LiMg2Ag intermetallic (Fm-3m) by DFT (PBEsol) → line resistivity at 8 nm linewidth and 300 K (square cross-section) 15.7 micro-ohm cm
Pd2AlGe (Fm-3m) by r²SCAN, for the best-conducting or the mean polarisation (remark: above a zero of ε1 at 3.80 eV that is too damped to count) → lowest plasmon energy (best-conducting or mean polarization) 18.53 eV
NaBF4 (P6_222) by r²SCAN+rVV10 → static dielectric constant κ 4
sodium mercury thallium antimonide Na4HgTlSb (R3m) by DFT (PBE) → volume 29 Å^3/atom
Mg5Pd intermetallic (P4/mmm) by r²SCAN, from the optical spectrum → plasma frequency ω_p of the free electrons 6.70 eV
CdI2-type RhTe2 by r²SCAN+rVV10 → formation energy per atom -0.4 eV per atom
barium bismuth gold oxide BaBiAuO2 (Cmcm) by r²SCAN, of the electrons alone, at long wavelengths → refractive index (RI) 2.480, birefringence 0.222
NaI·2H2O (P-1) by r²SCAN+rVV10 → formation energy per atom -1.2 eV per atom [measured: formation enthalpy -883.2 kJ/mol for NaI(H2O)2 (298 K)]
GaAl3O6 (Pna21) by r2SCAN meta-GGA (remark: without LO-TO splitting) → ω_max(Γ) 892 1/cm
aluminum tungsten oxide Al2WO6 (P312) by r²SCAN+rVV10 with independent particles and G0W0's gap, where absorption reaches 1 per μm (remark: by direct transitions alone, 0.20 eV above the indirect gap) → photon energy at which the absorption coefficient reaches 1 μm⁻¹ 4.63 eV
zirconium ruthenium nitride Zr2RuN2 (I4/mmm) by r2SCAN meta-GGA → formation energy per atom -1.6 eV per atom
Na4CaP6O18 (C2/c) by r2SCAN meta-GGA → volume 13 Å^3/atom [measured: volume 12.81 Å³/atom (293 K, diffraction)]